DFT results

tetragonal RhZr2Y (P4mm, no. 99) by DFT-PBEsol (remark: doubtful) -> c-axis Drude plasma frequency 3.311 eV
trigonal Al3Au2 (P-3m1, no. 164), on the lattice of Pt2Al3 by DFT (LDA) -> electronic DOS in a window of about ±0.2 eV centered on the Fermi energy 0.234 states/eV per atom
orthorhombic InS (Pnnm, no. 58), +0.8% biaxial strain in the (001) plane by DFT-r2SCAN -> lattice parameter a 4.754 Å, lattice parameter b 10.74 Å, unit cell dimension c 3.952 Å, theoretical density 4.837 g/cm3, mean nearest-neighbor separation 2.534 Å, shortest S nearest-neighbour distance 2.534 Å [experiment: InS (Pnnm): a = 4.443, b = 10.642, c = 3.94 Å (diffraction, on the paper's own axes); unstrained InS (orthorhombic, Pnnm): density 5.2 g/cm³ (298 K)]
tetragonal ZrScP (P4/nmm, no. 129) by rVV10 (remark: doubtful: it includes the strain energy of another functional's geometry) -> ΔHf -0.94 eV per atom
hexagonal Ni3Cu2La (P6/mmm, no. 191) by DFT (LDA) (remark: without LO-TO splitting) -> top zone-centre optical mode 310 1/cm
Al4P2AsSb (Amm2), -1.5% biaxial strain in the (001) plane by DFT-PBEsol -> energy relative to the unstrained structure 3.668 meV atom⁻¹, mean in-plane stress (negative in compression) -1.691 GPa
trigonal SrSbBiO6 (P312, no. 149) by DFT-PBEsol -> static dielectric constant κ 10.4
tetragonal TaKN2 (I-42d, no. 122) by DFT-r2SCAN -> calculated bandgap 3.06 eV [experiment: TaKN2 (Pbca): band gap 2.5 eV (powder, diffuse reflectance)]
triclinic AlCuCOCl4 (P-1, no. 2) by PET-OMat-S+D3(BJ) (machine-learned potential) -> mean atomic volume 23.0 Å³ per atom [experiment: volume 24.41 Å³/atom (298 K, diffraction)]
AuPd2Sn (P3m1) by DFT-PBEsol -> bulk modulus 127 GPa
tetragonal TiNbN (P4/nmm, no. 129) by DFT-HSE06 -> bulk modulus 225 GPa
FrAg4Br5 (Immm) by DFT-r2SCAN (remark: without LO-TO splitting) -> top zone-centre optical mode 144 1/cm
tetragonal TiBaSe3 (P4mm, no. 99) by DFT-PBEsol -> calculated bandgap 0.00 eV [experiment: TiBaSe3 (P31c): band gap 0.2 eV (lowest absorption edge in polarised infrared transmission)]
tetragonal MoWY2 (P4mm, no. 99) by DFT (LDA) -> electronic DOS in a window of about ±0.2 eV centered on the Fermi energy 0.918 states/eV per atom, Fermi velocity averaged over the Fermi surface 3.491 10⁵ m/s
orthorhombic TaGe (Fdd2, no. 43) by r2SCAN+SOC -> electronic DOS in a window of about ±0.4 eV centered on the Fermi energy 0.749 states/eV per atom
trigonal Al5InN4P2 (P3m1, no. 156) by DFT-PBEsol -> calculated bandgap 0.00 eV
cubic AlNiRuTi (F-43m, no. 216) by DFT (LDA) -> mean atomic volume 12.8 Å³ per atom
tetragonal RuHf2Ta2 (I4/mmm, no. 139) by r2SCAN-L (remark: doubtful: it includes the strain energy of another functional's geometry) -> ΔHf -0.11 eV per atom
tetragonal Ni2CoCr (P4/mmm, no. 123) by DFT (LDA) (remark: doubtful) -> calculated bandgap 0.00 eV
cubic TaAlBa2O6 (Fm-3m, no. 225), at 2 GPa by DFT (LDA) (remark: without LO-TO splitting) -> top zone-centre optical mode 810 1/cm
tetragonal In3Sc2Y (P4/mmm, no. 123) by DFT-PBEsol -> ΔHf -0.51 eV per atom
SrRuO3 (I4/mcm) by DFT (LDA) -> electronic DOS in a window of about ±0.2 eV centered on the Fermi energy 0.709 states/eV per atom, DOS spin polarization near EF -9.61 %, max. atomic spin moment ms 0.772 μB [experiment: SrRuO3 (Pnma): ordered moment 1.4 μB (for Ru, neutron powder diffraction)]
α-B, +0.75% uniaxial strain along [11-20] by MACE-MPA-0 (machine-learned potential) -> mean atomic volume 7.2 Å³ per atom [experiment: unstrained B (R-3m): volume 7.32 Å³/atom (diffraction)]
tetragonal Ga2ZnSiAs4 (I-42m, no. 121) by DFT-HSE06 (remark: without LO-TO splitting) -> top zone-centre optical mode 393 1/cm
Sr2Mg3O5 (Immm), -0.8% uniaxial strain along [001] by DFT-HSE06 -> lowest ω_opt(Γ) (< 0 if imaginary) -105.0 1/cm
orthorhombic Al5Rh3 (Fmm2, no. 42) by DFT-PBEsol (remark: without LO-TO splitting) -> top zone-centre optical mode 427 1/cm
trigonal ZrLa2N3 (P-3m1, no. 164) by DFT-PBEsol -> electronic DOS in a window of about ±0.2 eV centered on the Fermi energy 0.240 states/eV per atom, Voigt–Reuss–Hill shear modulus 95.65 GPa, VRH Young's modulus 241.6 GPa, elastic constant C11 268.6 GPa, elastic constant C12 92.35 GPa, elastic constant C13 122.5 GPa
VIr3 (Pm-3m) by SevenNet-l3i5 (machine-learned potential) (remark: without LO-TO splitting) -> top zone-centre optical mode 171 1/cm
orthorhombic Al2InB2As5 (Imm2, no. 44) by r2SCAN+SOC -> ΔHf -0.19 eV per atom
Rb2Li2SSe (P4mm) by DFT-PBEsol -> lowest ω_opt(Γ) (< 0 if imaginary) 70.45 1/cm, mean phonon thermal conductivity κph at a temperature of 300 K 1.814 W/m-K, in-plane (⊥ c) lattice thermal conductivity at room temperature 2.162 W/m-K, lattice thermal conductivity κL along c at room temperature 1.117 W/m-K, isotopically pure lattice thermal conductivity κ_pure at room temperature, averaged over x, y and z 1.832 W/m-K
orthorhombic Cu3Pt2Y (Imm2, no. 44) by DFT-HSE06 -> mean atomic volume 16.0 Å³ per atom
Ga3AlP2Sb2 (R3m) by CAM-B3LYP+SOC -> mean atomic volume 24.5 Å³ per atom